Relaxed structures from a DFT study of ZnSe (F-43m) with Na on 6.25% of the Zn sites (1.4×10²¹ cm⁻³); periodic array of neutral dopants, at the undoped r2SCAN lattice

They can include metastable forms, forms that only their symmetry keeps from distorting, and reference structures, such as a clean host or a free molecule. Many lattices were held, and may come from another functional.

A doped cell (NaZn15Se16), relaxed in r2SCAN on the undoped crystal's lattice:
{"group": "I-43m", "cell": {"a": 11.333}, "sites": [["Na", "2a", 0, 0, 0], ["Se", "8c", 0.1357, 0.1357, 0.1357], ["Se", "24g", 0.123, 0.123, 0.6263], ["Zn", "6b", 0, 0, 0.5], ["Zn", "24g", 0.0023, 0.2522, 0.2522]]}
